Computed values

PBE gives a two-dimensional crystal of BiSbSeTe2 (strained +1% along both in-plane axes) (remark: without LO-TO splitting) a highest phonon wavenumber at q = 0 (without LO–TO splitting) of 169 cm^-1. PET-OMat-S (machine-learned potential) predicts that lutetium tantalate [P-4m2] (remark: without LO-TO splitting) has a highest phonon wavenumber at q = 0 (without LO–TO splitting) of 658 cm^-1. Stillinger-Weber (force field) gives ordered Hg0.5Zn0.5S [R3m] ((0001) in-plane biaxial strain of +1%) (remark: without LO-TO splitting) a highest phonon wavenumber at q = 0 (without LO–TO splitting) of 446 cm^-1. LDA predicts that nickel diarsenide [C2/c] (remark: without LO-TO splitting) has a highest phonon wavenumber at q = 0 (without LO–TO splitting) of 332 cm^-1. SevenNet-l3i5+D3(BJ) (machine-learned potential) predicts that S5SeSn3 [P3m1] (remark: without LO-TO splitting) has a highest phonon wavenumber at q = 0 (without LO–TO splitting) of 331 cm^-1. PBEsol gives β-quartz germania (remark: without LO-TO splitting) a highest phonon wavenumber at q = 0 (without LO–TO splitting) of 1004 cm^-1. Experimentally, GeO2 (rutile, P42/mnm) has a highest zone-centre phonon of 870 cm⁻¹ (single crystal, nonpolarized backscattering Raman). PBEsol gives ordered Cd0.5Zn0.5Se0.5Te0.5 [P3m1] ((0001) in-plane biaxial strain of -0.5%) (remark: without LO-TO splitting) a highest phonon wavenumber at q = 0 (without LO–TO splitting) of 185 cm^-1. PET-OMat-S (machine-learned potential) predicts that the calcium titanium tin oxide Ca2TiSnO6 [P4/mmm] (remark: without LO-TO splitting) has a highest phonon wavenumber at q = 0 (without LO–TO splitting) of 787 cm^-1. PET-OMAD-S (machine-learned potential) gives BaSr2TiWO8 [R3m] (remark: without LO-TO splitting) a highest phonon wavenumber at q = 0 (without LO–TO splitting) of 974 cm^-1. PET-OMat-S (machine-learned potential) predicts that AsBrCd2 [R3m] (remark: without LO-TO splitting) has a highest phonon wavenumber at q = 0 (without LO–TO splitting) of 199 cm^-1. EAM (force field) predicts that W3TaFe8 intermetallic [P3m1] (remark: without LO-TO splitting) has a highest phonon wavenumber at q = 0 (without LO–TO splitting) of 443 cm^-1. r2SCAN gives the calcium palladium arsenide CaPd2As2 [I4/mmm] (remark: without LO-TO splitting) a highest phonon wavenumber at q = 0 (without LO–TO splitting) of 239 cm^-1. r2SCAN gives ordered In0.25Ga0.5Al0.25Sb [Pmm2] (P = 2 GPa) (remark: without LO-TO splitting) a highest phonon wavenumber at q = 0 (without LO–TO splitting) of 337 cm^-1. PBE+D3(BJ) predicts that ordered BiSbSe1.5Te1.5 [Cm] (remark: without LO-TO splitting) has a highest phonon wavenumber at q = 0 (without LO–TO splitting) of 173 cm^-1. PET-MAD-S 1.6 (machine-learned potential) predicts that ScCu2 intermetallic [I4/mmm] ((001) in-plane biaxial strain of -1.6%) (remark: without LO-TO splitting) has a highest phonon wavenumber at q = 0 (without LO–TO splitting) of 253 cm^-1. GFN1-xTB (tight binding) gives ordered Ge0.75Si0.25 [P-4m2] (uniaxially strained by +1% along [001]) (remark: without LO-TO splitting) a highest phonon wavenumber at q = 0 (without LO–TO splitting) of 316 cm^-1. PET-OMAD-S (machine-learned potential) gives cadmoselite (cadmium selenide) ((11-20) in-plane biaxial strain of -1.6%) (remark: without LO-TO splitting) a highest phonon wavenumber at q = 0 (without LO–TO splitting) of 190 cm^-1. PBE predicts that ordered HgSe0.5Te0.5 [P3m1] (remark: without LO-TO splitting) has a highest phonon wavenumber at q = 0 (without LO–TO splitting) of 147 cm^-1. r2SCAN gives Cu2Al3 intermetallic [P-3m1] ((0001) in-plane biaxial strain of -1.6%) (remark: without LO-TO splitting) a highest phonon wavenumber at q = 0 (without LO–TO splitting) of 360 cm^-1. r2SCAN gives MoW3 [Fm-3m] (remark: without LO-TO splitting) a highest phonon wavenumber at q = 0 (without LO–TO splitting) of 223 cm^-1. PET-OMAD-S+D3(BJ) (machine-learned potential) predicts that MoSTe [R3m] ((0001) in-plane biaxial strain of +1.5%) (remark: without LO-TO splitting) has a highest phonon wavenumber at q = 0 (without LO–TO splitting) of 405 cm^-1. r2SCAN predicts that wurtzite indium(III) antimonide [P63mc] (applied [0001]–[11-20] shear of +1.5%) (remark: without LO-TO splitting) has a highest phonon wavenumber at q = 0 (without LO–TO splitting) of 176 cm^-1. Measurements on unstrained InSb (zincblende, F-43m) find a highest zone-centre phonon of 179.6 cm⁻¹ (300 K, polarized micro-Raman). rev-vdW-DF2 predicts that 1T-TiSe2 [P-3m1] (+2% biaxial strain in the (0001) plane, other dimensions held) (remark: without LO-TO splitting) has a highest phonon wavenumber at q = 0 (without LO–TO splitting) of 282 cm^-1. revPBE gives a two-dimensional crystal of tin(II) telluride (remark: without LO-TO splitting) a highest phonon wavenumber at q = 0 (without LO–TO splitting) of 153 cm^-1. PET-OMat-S (machine-learned potential) predicts that NbWTaSi6 [I4mm] (remark: without LO-TO splitting) has a highest phonon wavenumber at q = 0 (without LO–TO splitting) of 402 cm^-1. PET-OMat-S (machine-learned potential) gives aluminium tantalate [C2/c] (remark: doubtful; without LO-TO splitting) a highest phonon wavenumber at q = 0 (without LO–TO splitting) of 798 cm^-1. PBE gives rock-salt gallium(III) arsenide (remark: without LO-TO splitting) a highest phonon wavenumber at q = 0 (without LO–TO splitting) of 111 cm^-1. Experimentally, GaAs (F-43m) has a highest zone-centre phonon of 267.5 cm⁻¹ (zone-centre TO phonon). LDA predicts that MgSnN2 [R3m] (remark: without LO-TO splitting) has a highest phonon wavenumber at q = 0 (without LO–TO splitting) of 682 cm^-1. PET-OMat-S (machine-learned potential) gives ScAu2 intermetallic [I4/mmm] (remark: without LO-TO splitting) a highest phonon wavenumber at q = 0 (without LO–TO splitting) of 207 cm^-1. SevenNet-0 (machine-learned potential) gives the manganese indium zinc nitride Mn6InZnN2 [P4/mmm] (remark: without LO-TO splitting) a highest phonon wavenumber at q = 0 (without LO–TO splitting) of 491 cm^-1. PBEsol gives Na3As-type lithium phosphide ((0001) in-plane biaxial strain of +3%) (remark: without LO-TO splitting) a highest phonon wavenumber at q = 0 (without LO–TO splitting) of 487 cm^-1. r²SCAN+D3(BJ)-ATM gives calcite CaCO3 [R-3c] (remark: without LO-TO splitting) a highest phonon wavenumber at q = 0 (without LO–TO splitting) of 1447 cm^-1. In the lab, CaCO3 (calcite, R-3c) shows a highest zone-centre phonon of 1440 cm⁻¹ (powder, film, micro-Raman).